crystal  symmetry  case  method  remark  result  observed
Ga4As3Bi  P-43m, no. 215  Bi-site Sb (Sb_Bi), 1 in 4  DFT-r2SCAN  -  lattice constant a 5.825 Å; mean distance from the doped site to its 4 nearest neighbours 2.587 Å; change in volume per atom -0.788 %  -
MgHgZn2Te4  I-4  Ga substituting for Zn (site 1 of 2), 1 in 8  DFT-r2SCAN  -  lattice constant a 6.416 Å; lattice constant c 12.38 Å; mean distance from the doped site to its 4 nearest neighbours 2.685 Å; change in volume per atom 1.161 %  -
ZnGa2S4  P-42m  Ag substituting for Zn, 1 in 4  DFT-r2SCAN  -  lattice constant a 5.171 Å; lattice constant c 5.519 Å; mean distance from the doped site to its 4 nearest neighbours 2.474 Å; change in volume per atom 1.757 %  -
Ga2STe2  Imm2, no. 44  -  DFT-HSE06  -  lattice constant a 4.146 Å; lattice constant b 12.01 Å; lattice constant c 5.931 Å; density 4.800 g/cm³; mean distance to the nearest neighbour 2.396 Å; shortest distance between two atoms 2.230 Å  -
D03 Fe3Ge  -  Fe-site Na (Na_Fe) (next to 4 Fe and 4 Ge), 1 in 24  DFT-r2SCAN  -  lattice constant a 5.808 Å; mean distance from the doped site to its 8 nearest neighbours 2.643 Å; change in volume per atom 2.938 %  -
Sr2B2S5  P1, no. 1  -  DFT-HSE06  -  lattice constant a 5.697 Å; lattice constant b 6.065 Å; lattice constant c 8.066 Å  -
MoSi2-type AlCr2  -  Cr-site Ir (Ir_Cr), 1 in 18  DFT-r2SCAN  -  lattice constant a 2.922 Å; lattice constant c 8.724 Å; mean distance from the doped site to its 4 nearest neighbours 2.507 Å; change in volume per atom 0.557 %  -
Tl2MnSnCl6  R-3  Ga substituting for Mn, 1 in 4  DFT-r2SCAN  not the ground state  lattice constant a 7.491 Å; lattice constant c 17.62 Å; mean distance from the doped site to its 6 nearest neighbours 2.523 Å; change in volume per atom 0.054 %  -
CuSi2P3  Cm, no. 8  P-site S (S_P) (next to 2 Cu and 2 Si), 1 in 15  DFT-r2SCAN  -  lattice constant a 6.418 Å; lattice constant b 11.00 Å; lattice constant c 3.699 Å; mean distance from the doped site to its 4 nearest neighbours 2.290 Å; change in volume per atom -0.299 %  -
Ga3AlRh4Li8  P-43m, no. 215  Ga-site Cd (Cd_Ga), 1 in 6  DFT-r2SCAN  -  lattice constant a 5.984 Å; mean distance from the doped site to its 8 nearest neighbours 2.682 Å; change in volume per atom 2.032 %  -
AlGa2InAs4  Pm, no. 6  Ga-site Ge (Ge_Ga) (site 2 of 2), 1 in 8  DFT-r2SCAN  -  lattice constant a 7.139 Å; lattice constant b 4.096 Å; lattice constant c 7.074 Å; mean distance from the doped site to its 4 nearest neighbours 2.523 Å; change in volume per atom 0.992 %  -
wurtz-stannite CdAg2GeS4  -  Ge-site Pb (Pb_Ge), 1 in 4  DFT-HSE06  -  lattice constant a 7.927 Å; lattice constant b 7.176 Å; lattice constant c 6.704 Å; mean distance from the doped site to its 4 nearest neighbours 2.493 Å; change in volume per atom 2.390 %  -
zinc metagermanate ilmenite  -  Zn-site Cd (Cd_Zn), 1 in 8  DFT-r2SCAN  -  lattice constant a 5.000 Å; lattice constant c 14.01 Å; mean distance from the doped site to its 3 nearest neighbours 2.145 Å; change in volume per atom 2.060 %  -
chalcopyrite copper indium diselenide  I-42d, no. 122  In-site Re (Re_In), 1 in 8  DFT-r2SCAN  -  lattice constant a 5.769 Å; lattice constant c 11.61 Å; mean distance from the doped site to its 4 nearest neighbours 2.411 Å; change in volume per atom -1.693 %  -
rubidium hexaiodopalladate (Rb2PdI6)  Fm-3m, no. 225  -  DFT-r2SCAN  -  lattice constant a 11.34 Å  a = 11.185 Å (diffraction)
IrRh3  I4/mmm  -  DFT-r2SCAN  -  lattice constant a 3.808 Å; lattice constant c 7.624 Å; density 15.05 g/cm³; mean distance to the nearest neighbour 2.693 Å; shortest distance between two atoms 2.693 Å  -
ST12 germanium  -  substitutional Pb (Pb_Ge) (site 1 of 2), 1 in 48  DFT-r2SCAN  -  lattice constant a 5.977 Å; lattice constant c 7.138 Å; mean distance from the doped site to its 4 nearest neighbours 2.690 Å; change in volume per atom 1.295 %  -
NiMo2Ti3  P4/mmm, no. 123  Mo-site Hf (Hf_Mo), 1 in 8  DFT-r2SCAN  -  lattice constant a 3.145 Å; lattice constant c 9.247 Å; mean distance from the doped site to its 14 nearest neighbours 2.943 Å; change in volume per atom 1.943 %  -
Sn2NiFeV2  I-42d, no. 122  -  DFT-PBEsol  -  lattice constant a 5.759 Å; lattice constant c 11.50 Å  -
fluorite-type nickel disilicide  -  -  DFT-r2SCAN  -  lattice constant a 5.389 Å  a = 5.406 Å (cubic)
In3Au13  P-6m2, no. 187  In-site Ga (Ga_In) (site 1 of 2), 1 in 6  DFT-r2SCAN  -  lattice constant a 5.903 Å; lattice constant c 9.561 Å; mean distance from the doped site to its 12 nearest neighbours 2.915 Å; change in volume per atom -0.837 %  -
wurtzstannite HgCu2GeS4  -  -  DFT-r2SCAN  -  lattice constant a 7.710 Å; lattice constant b 6.542 Å; lattice constant c 6.316 Å; density 5.510 g/cm³; mean distance to the nearest neighbour 2.297 Å; mean distance from S to its 4 nearest neighbours 2.356 Å  a = 7.688, b = 6.556, c = 6.314 Å (X-ray powder diffraction, on the paper's own axes), density 5.526 g/cm³ (wurtz-stannite, 300 K, X-ray)
SnGa2Au2  P63/mmc, no. 194  Ga-site Al (Al_Ga), 1 in 12  DFT-r2SCAN  -  lattice constant a 4.278 Å; lattice constant c 12.82 Å; mean distance from the doped site to its 4 nearest neighbours 2.590 Å; change in volume per atom -0.243 %  -
AlPd2Ba  R-3m, no. 166  -  DFT-r2SCAN  -  lattice constant a 4.381 Å; lattice constant c 17.15 Å  -
CoZr3Hf3Sb2  P-62m, no. 189  Hf-site Sc (Sc_Hf), 16.7% Sc  DFT-r2SCAN  -  lattice constant a 7.746 Å; lattice constant c 3.622 Å; mean distance from the doped site to its 2 nearest neighbours 2.613 Å; change in volume per atom 0.257 %  -
eta-Cu3Ti3O  -  Cu-site Ag (Ag_Cu) (6-fold site), 1 in 12  DFT-r2SCAN  -  lattice constant a 11.22 Å; mean distance from the doped site to its 6 nearest neighbours 2.514 Å; change in volume per atom 1.849 %  -
VNb3Ta4  P4/mmm, no. 123  Nb-site Mo (Mo_Nb) (14-fold site), 1 in 12  DFT-r2SCAN  -  lattice constant a 3.266 Å; lattice constant c 13.04 Å; mean distance from the doped site to its 14 nearest neighbours 3.004 Å; change in volume per atom -0.502 %  -
SnGa2Y5  Fmmm, no. 69  Sn-site Sb (Sb_Sn), 1 in 4  DFT-r2SCAN  -  lattice constant a 11.16 Å; lattice constant b 11.18 Å; lattice constant c 13.66 Å; mean distance from the doped site to its 10 nearest neighbours 3.348 Å; change in volume per atom -0.190 %  -
VTl3Se4  I-43m, no. 217  Se-site Cl (Cl_Se), 1 in 16  DFT-r2SCAN  -  lattice constant a 7.832 Å; mean distance from the doped site to its nearest neighbour 2.262 Å; change in volume per atom 0.284 %  -
V2TaSi6  C222, no. 21  Ta-site Hf (Hf_Ta), 1 in 4  DFT-r2SCAN  -  lattice constant a 4.666 Å; lattice constant b 8.005 Å; lattice constant c 6.420 Å; mean distance from the doped site to its 10 nearest neighbours 2.666 Å; change in volume per atom 0.880 %  -
Ru2O5  C2/m, no. 12  -  DFT-r2SCAN  -  lattice constant a 9.425 Å; lattice constant b 3.852 Å; lattice constant c 5.990 Å  -
MgMo2Si2  P4/mbm  -  DFT-r2SCAN  -  lattice constant a 6.606 Å; lattice constant c 3.323 Å; density 6.238 g/cm³; mean distance to the nearest neighbour 2.493 Å; shortest distance between two atoms 2.400 Å  -